Simulation summary

Compound  Space group  experimental value  Method  Result
C12H17NO3  P-1  -  r²SCAN+rVV10 shifted to the HSE06 gap  n(589 nm) at 14° from c 1.53; refractive index at 589 nm for light polarized at 40° to a 1.74; refractive index at 589 nm for light polarized at 51° to a 1.78
Sr2Ca3P4  P21/c  -  r²SCAN shifted to the HSE06 gap  refractive index at 589 nm for light polarized at 35° to a 3.08; n(589 nm) at 11° from c 3.16; real part of the refractive index for E ∥ b at 589 nm 3.17
C4H10CuIN2  C2/m  -  r²SCAN+rVV10 shifted to the HSE06 gap  real part of the refractive index for E ∥ b at 589 nm 1.76; refractive index at 589 nm nearly normal to the ab plane 1.79; refractive index at 589 nm for light polarized at 5° to a 1.86
Ga2PoSe4  I4/m  -  r²SCAN+rVV10 shifted to the HSE06 gap  index of refraction at 589 nm for light polarized perpendicular to the c-axis 3.52; c-axis refractive index at 589 nm 2.82
BaCaSbI  R-3m  -  r²SCAN+rVV10 shifted to the HSE06 gap  index of refraction at 589 nm for light polarized perpendicular to the c-axis 2.66; c-axis refractive index at 589 nm 2.56
C15H16AgN3O3S  P-1  -  r²SCAN+rVV10 shifted to the HSE06 gap  refractive index at 589 nm for light polarized at 29° to a 1.59; refractive index at 589 nm in a direction 48° from the b axis 1.97; n(589 nm) at 27° from c 2.07
Ba2CuTi2F14  C2/c  -  r²SCAN shifted to the HSE06 gap  n(589 nm) at 13° from c 1.54; real part of the refractive index for E ∥ b at 589 nm 1.54; refractive index at 589 nm for light polarized at 15° to a 1.55
Sr2ZnTiS5  Cmc21  -  r²SCAN shifted to the HSE06 gap  refractive index for 589 nm light polarised parallel to the a-axis 3.56; real part of the refractive index for E ∥ b at 589 nm 3.35; c-axis refractive index at 589 nm 2.81
BaMn2O4  P21/m  -  r²SCAN+U shifted to the HSE06 gap  real part of the refractive index for E ∥ b at 589 nm 1.93; index of refraction at 589 nm for light polarized perpendicular to the ab-plane 2.12; refractive index for 589 nm light polarised parallel to the a-axis 2.21
Ba2CuMgFe2F14  C2/c  -  r²SCAN+U shifted to the HSE06 gap  refractive index at 589 nm for light polarized at 25° to a 1.51; real part of the refractive index for E ∥ b at 589 nm 1.51; n(589 nm) at 27° from c 1.52
CsAcPdO3  C2/m  -  r²SCAN shifted to the HSE06 gap  c-axis refractive index at 589 nm 2.03; n(589 nm) for E ⊥ bc 2.30; real part of the refractive index for E ∥ b at 589 nm 2.41
La2SiO4Te  Pbcm  -  r²SCAN shifted to the HSE06 gap  refractive index for 589 nm light polarised parallel to the a-axis 2.46; real part of the refractive index for E ∥ b at 589 nm 2.45; c-axis refractive index at 589 nm 2.41
Rb2AsCl3F2  P-1  -  r²SCAN+rVV10 shifted to the HSE06 gap  refractive index at 589 nm nearly normal to the ab plane 1.80; refractive index at 589 nm in a direction 29° from the b axis 1.84; refractive index at 589 nm for light polarized at 59° to a 1.86
YPuCl6  C2  -  r²SCAN+rVV10 shifted to the HSE06 gap  refractive index at 589 nm nearly normal to the ab plane 1.68; refractive index at 589 nm for light polarized at 8° to a 1.72; real part of the refractive index for E ∥ b at 589 nm 1.73
TlSeS2  P1  -  r²SCAN+rVV10 shifted to the HSE06 gap  refractive index at 589 nm for light polarized at 12° to a 3.10; n(589 nm) at 37° from c 3.40; refractive index at 589 nm in a direction 28° from the b axis 4.18
InPuO4(OH)2  P-1  -  r²SCAN shifted to the HSE06 gap  refractive index at 589 nm in a direction 57° from the b axis 1.91; refractive index at 589 nm for light polarized at 22° to a 2.30; n(589 nm) at 55° from c 2.34
TlSc(CO3)2  C2/c  -  r²SCAN shifted to the HSE06 gap  n(589 nm) at 30° from c 1.76; real part of the refractive index for E ∥ b at 589 nm 1.89; refractive index at 589 nm for light polarized at 47° to a 1.91
C10H12Br4CoN2  P-1  -  r²SCAN+rVV10 shifted to the HSE06 gap  n(589 nm) at 39° from c 1.65; refractive index at 589 nm in a direction 37° from the b axis 1.80; refractive index at 589 nm for light polarized at 10° to a 1.82
Ga2SnTe  I-42d  -  r²SCAN+rVV10 shifted to the HSE06 gap  index of refraction at 589 nm for light polarized perpendicular to the c-axis 4.48; c-axis refractive index at 589 nm 4.22
melilite-type Ba2MnGe2O7  -  -  r²SCAN+U shifted to the HSE06 gap  index of refraction at 589 nm for light polarized perpendicular to the c-axis 1.76; c-axis refractive index at 589 nm 1.79
C14H10Ag2N2O9  C2/c  -  r²SCAN+rVV10 shifted to the HSE06 gap  RI at 589 nm (almost normal to the bc plane) 1.70; real part of the refractive index for E ∥ b at 589 nm 2.00; n(589 nm) at 8° from c 2.05
LuPaO4  P4/mmm  -  r²SCAN shifted to the HSE06 gap  index of refraction at 589 nm for light polarized perpendicular to the c-axis 2.22; c-axis refractive index at 589 nm 2.17
BaCaCoF6  P-31c  -  r²SCAN+U shifted to the HSE06 gap  index of refraction at 589 nm for light polarized perpendicular to the c-axis 1.46; c-axis refractive index at 589 nm 1.45
dihydrogen sulfide  Pbcm  H2S (Pbcm): refractive index 1.633 (film, at 670 nm, 80 K, two-angle laser interferometry)  r²SCAN+rVV10 shifted to the HSE06 gap  refractive index for 589 nm light polarised parallel to the a-axis 1.76; real part of the refractive index for E ∥ b at 589 nm 1.81; c-axis refractive index at 589 nm 1.80
Rb2BaZn2Se4  C2/m  -  r²SCAN+rVV10 shifted to the HSE06 gap  n(589 nm) at 4° from c 2.26; RI at 589 nm (almost normal to the bc plane) 2.30; real part of the refractive index for E ∥ b at 589 nm 2.31
Li2BaTcCl8  P-1  -  r²SCAN+rVV10 shifted to the HSE06 gap  n(589 nm) at 57° from c 1.89; refractive index at 589 nm in a direction 36° from the b axis 1.96; refractive index at 589 nm for light polarized at 22° to a 1.99
BiNF3  C2/c  -  r²SCAN shifted to the HSE06 gap  refractive index at 589 nm for light polarized at 32° to a 1.61; n(589 nm) at 46° from c 1.64; real part of the refractive index for E ∥ b at 589 nm 1.71
Ac3Ga2RhO9  P-3m1  -  r²SCAN shifted to the HSE06 gap  index of refraction at 589 nm for light polarized perpendicular to the c-axis 2.18; c-axis refractive index at 589 nm 2.20
HfTiPd2Sn2  Pm  -  r²SCAN shifted to the HSE06 gap  n(589 nm) at 28° from c 5.19; refractive index at 589 nm for light polarized at 47° to a 5.23; real part of the refractive index for E ∥ b at 589 nm 5.36
SrAlCmO4  I4mm  -  r²SCAN shifted to the HSE06 gap  index of refraction at 589 nm for light polarized perpendicular to the c-axis 2.00; c-axis refractive index at 589 nm 2.02
CaBi2PtO6  R3  -  r²SCAN shifted to the HSE06 gap  index of refraction at 589 nm for light polarized perpendicular to the c-axis 2.56; c-axis refractive index at 589 nm 2.51
PuPoO4  I41/amd  -  r²SCAN shifted to the HSE06 gap  index of refraction at 589 nm for light polarized perpendicular to the c-axis 2.53; c-axis refractive index at 589 nm 2.51